KAg3TiSe4 (P-43m) / HSE06 / theoretical least direct gap: 2.72 eV / theoretical band gap with spin-orbit coupling: 2.16 eV
ZrSnO$_4$ (I4$_1$/a), (112) surface plane / r2SCAN+rVV10 / surface energy: 1.6 J/m²
Sb$_2$OF$_8$ (P2/c), (11$\bar{1}$) surface plane / r2SCAN+rVV10 / surface energy: 0.2 J/m²
Fe$_9$Co$_7$ (Pm$\bar{3}$m) / PBEsol / magnetic moment: 2.3 μB per atom
ordered CdGeAs$_{0.5}$P$_{1.5}$ (C2), (30$\bar{1}$) surface plane, slab: large / the study of adsorption in HSE06 (starting from r2SCAN's structures) / adsorption energy of CO by HSE06: -0.42 eV
La$_3$BiO$_2$ (C2/m) / r2SCAN+rVV10 / largest atomic moment: 0.15 μB / magnetisation: 0.06 T / size of the spin polarisation at Fermi level: 7 %
ordered CdTe$_{0.5}$S$_{0.5}$ (P$\bar{4}$m2) / r2SCAN+rVV10, from the elastic constants / longitudinal sound speed of a polycrystal: 3.60 km/s / shear sound speed of a polycrystal: 1.62 km/s / Debye temperature from the elastic constants: 174 K
Nb$_2$Co$_3$Ge (P6$_3$/mmc), (20$\bar{2}$3) surface plane, no spin / PBEsol / surface energy: 2.7 J/m²
FePd$_2$ (P$\bar{3}$m1) / r2SCAN / theoretical band gap: 0.0 eV
Mn$_5$B$_3$ (I4/mcm), (001) surface plane / r2SCAN / adsorption energy of H by r2SCAN: -0.81 eV / adsorption energy of S by r2SCAN: -2.46 eV / adsorption energy of H less that of S by r2SCAN: 1.65 eV
NbRh7 (Fm-3m) / r2SCAN / density: 11.97 g/cm³ / energy above competing phases: 31 meV/atom / cohesive energy: 5.82 eV/atom / states at Fermi level: 0.97 per eV per atom
ordered MgTe$_{0.75}$Se$_{0.25}$ (P$\bar{4}$3m) / HSE06 / complexity factor of the holes in HSE06: 1.9 / hole mass in HSE06, in the lightest direction: 1.00 mₑ / hole mass in HSE06, in the heaviest direction: 1.00 mₑ / least vertical distance from the holes' band to the next, near its edge, in HSE06: 0.00 eV / assured complexity factor of the holes in HSE06: 1.9 / assured density-of-states mass of the holes in HSE06: 1.54 mₑ
BaSrZnWO$_6$ (F$\bar{4}$3m), (100) surface plane, against: InP / r2SCAN+rVV10 (remark: about 1.1 eV more on a face of like energy; the crystal distorts in a learned potential) / semilocal ionisation energy: 4.44 eV / semilocal electron affinity: 1.10 eV
RbLaO$_2$ (R$\bar{3}$m), (0001) surface plane / r2SCAN / surface energy: 0.5 J/m²
CrAu$_4$ (I4/m), (231) surface plane / r2SCAN / work function: 4.9 eV
Sc$_3$Ir$_2$In$_3$ (P$\bar{6}$2m) / r2SCAN / density: 9.09 g/cm³ / energy above competing phases: 12 meV/atom / cohesive energy: 4.95 eV/atom / states at Fermi level: 0.59 per eV per atom
Zr$_5$Pb$_3$Si (P6$_3$/mcm), (11$\bar{2}$0) surface plane / r2SCAN / surface energy: 1.4 J/m²
ordered Mg$_{0.75}$Zn$_{0.25}$Se (P$\bar{4}$3m) / HSE06 / volume: 26 Å³ per atom
Bi$_3$SbTe$_6$ (Cm) / r2SCAN+D4 / density: 7.21 g/cm³ / energy above competing phases: -1 meV/atom
Mn2ZnGa (P4/mmm) / r2SCAN / largest atomic moment: 3.65 μB / magnetisation: 0.00 T / size of the spin polarisation at Fermi level: 0.00 % / lead of parallel spins over the best other order: -55 meV per magnetic atom
In6Te7 (P21/m), (102) surface / r2SCAN+rVV10 / surface energy: 0.3 J/m²
Hf2SnC MAX phase (P63/mmc) / r2SCAN / bulk modulus: 147 GPa; vs experiment: bulk modulus = 169 GPa (MAX phase)
Y$_3$GaO$_6$ (Cmc2$_1$), (110) surface plane / r2SCAN+rVV10 / surface energy: 1.3 J/m²
Th$_3$AsN$_3$ (R$\bar{3}$) / HSE06 / complexity factor of the holes in HSE06: 6.0 / hole mass in HSE06, in the lightest direction: 1.10 mₑ / hole mass in HSE06, in the heaviest direction: 3.24 mₑ / least vertical distance from the holes' band to the next, near its edge, in HSE06: 0.08 eV / assured complexity factor of the holes in HSE06: 4.8 / assured density-of-states mass of the holes in HSE06: 4.40 mₑ
cubic perovskite TlMgF$_3$ / HSE06 / theoretical least direct gap: 5.37 eV
Bi$_2$TeSe$_2$ (R3m) / optB86b-vdW / volume: 31 Å³ per atom; vs experiment: Bi2TeSe2 (R-3m): volume = 29.43 Å³/atom (diffraction)
NiTeO4 (P21/c) / HSE06 / theoretical least direct gap: 2.58 eV / theoretical band gap with spin-orbit coupling: 2.56 eV
Ag$_2$CdSiTeS$_3$ (Cm), silver-site osmium (OsAg) / the study of a defect (r2SCAN, against HSE06's band edges) / defect's formation energy in mid-gap, under the growth that favours it: 3.35 eV
mullite-type Bi$_2$Fe$_4$O$_9$ / HSE06 / theoretical least direct gap: 3.59 eV; vs experiment: Bi2Fe4O9 (Pbam): smallest direct gap = 2.8 eV (film, optical)
La$_2$ThB$_6$C$_3$ (R$\bar{3}$m) / r2SCAN / volume: 13 Å³ per atom
η-Nb$_3$Cr$_3$C / r2SCAN / magnetic moment: 0.0 μB per atom
MgTe (F$\bar{4}$3m) / RPA on RPBE's orbitals, for r2SCAN+rVV10's lowest face / surface energy by the RPA: 0.44 J/m²